Q: What does PBEsol give for CuTiB in P3̄m1 (-1.5% biaxial strain in the (0001) plane)?
A: The ΔE vs. the undeformed cell is 5.401 meV atom⁻¹ and the average in-plane stress (tensile positive) is -4.922 GPa.

Q: What does HSE06 give for In₂Ge₃S₃Te₃ in R3m (remark: doubtful: it includes the strain energy of another functional's geometry)?
A: The E_form is -0.19 eV/atom.

Q: What does r²SCAN give for 8H-zinc(II) sulfide (-2.4% biaxial strain in the (11-20) plane)?
A: The electron effective mass m* is 0.20 m0.
Measurements on unstrained ZnS (phase not stated) find an electron mass of 0.27 m_e.

Task: estimate the rVV10 result for C₃I₃N₃ in R3̄c (at 3 GPa).
Answer: reciprocal of the direction-averaged inverse hole effective mass 1.556 m0

Task: estimate the PET-OMat-S (machine-learned potential) result for ErCsS₂ in P6₃/mmc (remark: not the ground state).
Answer: V/N 28.8 A^3/atom

Q: What does EAM (force field) give for Mo₄Ti₅ in P3̄m1 (+2.4% biaxial strain in the (10-10) plane)?
A: The V/N is 17.1 A^3/atom.

Task: estimate the rev-vdW-DF2 result for stannic sulfide in P2₁/c (-1% biaxial strain in the (100) plane).
Answer: V/N 26.6 A^3/atom

Task: estimate the r²SCAN result for HfH₂Te₂ in C2/m (remark: doubtful: it includes the strain energy of another functional's geometry).
Answer: E_form -0.58 eV/atom

Task: estimate the G0W0+BSE result for SiH2Br2 in C2/c.
Answer: binding energy E_bind of the lowest momentum-direct exciton 1.589 eV, first bright exciton energy EX 6.331 eV and n_BSE(589 nm) 1.775

Task: estimate the HSE06 result for NiH3 in R-3c.
Answer: calculated energy band gap 0.00 eV

Q: What does r²SCAN give for Co₄MoTi₅ in P4/mmm (+1.5% biaxial strain in the (001) plane)?
A: The lattice strain Δd/d0 of the (001) planes is -0.998 %.

Q: What does r2SCAN+D3(BJ)-ATM give for Ga₂ZrHf₅O₂ in Amm2?
A: The density of states N(E) averaged over approximately EF ± 0.2 eV is 0.453 states/eV per atom.

Task: estimate the WC result for SnNi₂La₂SiP₂ in P4mm.
Answer: density of states N(E) averaged over approximately EF ± 0.2 eV 0.608 states/eV per atom

Task: estimate the MACE-MPA-0 (machine-learned potential) result for InCuCo in I4mm (at 12 GPa).
Answer: V/N 13.3 A^3/atom

Q: What does SCAN give for dimanganese boride in I4/mcm (+3% uniaxial strain along [100], other dimensions held)?
A: The density of states N(E) averaged over approximately EF ± 0.2 eV is 0.795 states/eV per atom.

Task: estimate the PBEsol result for Al6Pb5 in R-3c.
Answer: V/N 26.4 A^3/atom

Task: estimate the LDA result for BaSrLi2S2F2 in P4mm.
Answer: V/N 17.5 A^3/atom

Q: What does PBEsol give for PbIn2SnO6 in R-3 (at 1.5 GPa)?
A: The electron effective mass m* is 0.28 m0.

Q: What does LAK give for In2ZrI6 in R-3?
A: The calculated energy band gap is 1.57 eV.

Q: What does HSE12s give for C₁₅H₇Cl₂N₄O₂ in P2₁/c (at 1 GPa)?
A: The calculated Eg (direct) is 0.481 eV and the reciprocal of the direction-averaged inverse hole effective mass is 0.903 m0.

Task: estimate the HSE06 result for Hg₂Pb₃MgTe₆ in C2.
Answer: V/N 41.1 A^3/atom

Task: estimate the PBEsol result for CdPrKSe₃ in Cmcm.
Answer: total magnetic moment per atom 0.33 μB/atom

Task: estimate the PBEsol+SOC result for CoNi in Pmma (at 9 GPa).
Answer: total magnetic moment per atom 1.16 μB/atom
As measured, CoNi (Fm-3m) at ambient pressure has a saturation moment per atom of 1.2 μB (extrapolated to 0 K and infinite field, magnetic induction).

Task: estimate the BEEF-vdW result for SnPt₂U in P6₃/mmc (+1.6% biaxial strain in the (0001) plane) (remark: doubtful).
Answer: V/N 23.2 A^3/atom

Q: What does r2SCAN+D3(BJ) give for C₂₈H₁₂F₄N₄O₂S₂ in P1̄ (at 4 GPa) (remark: doubtful: two programs disagree under rVV10)?
A: The reciprocal of the direction-averaged inverse hole effective mass is 0.880 m0.

Q: What does PBEsol give for CdNi₃ in I4/mmm (no spin)?
A: The V/N is 12.4 A^3/atom.

Task: estimate the PBEsol result for Co₅WTa₂ in Pmmm.
Answer: V/N 12.4 A^3/atom

Task: estimate the vdW-DF result for SnCoMn in Cmcm.
Answer: total magnetic moment per atom 1.29 μB/atom
In experiments on SnCoMn (Ni2In type, P63/mmc), the saturation moment per atom is 0.7 μB.

Task: estimate the PET-OMAD-S (machine-learned potential) result for In₂AuSrGe in I4mm.
Answer: bulk modulus 58 GPa

Task: estimate the SevenNet-0 (machine-learned potential) result for Lu₂LaO₄ in Cmcm.
Answer: Voigt–Reuss–Hill shear modulus 37.45 GPa, E_Hill 102.4 GPa, Hill-averaged Poisson ratio 0.367, longitudinal sound velocity vl (polycrystalline) 4.397 km s⁻¹, polycrystalline shear wave velocity 2.017 km s⁻¹ and elastic Debye temperature θD 279.1 K

Task: estimate the rev-vdW-DF2 result for 2H-tantalum disulphide.
Answer: V/N 19.5 A^3/atom
Experimentally, it has a volume of 19.18 Å³/atom (diffraction).

Q: What does PET-MAD-S 1.6 (machine-learned potential) give for ScCd₂CuTe₄ in I4̄2m (remark: without LO-TO splitting)?
A: The highest Γ-point phonon frequency is 242 1/cm.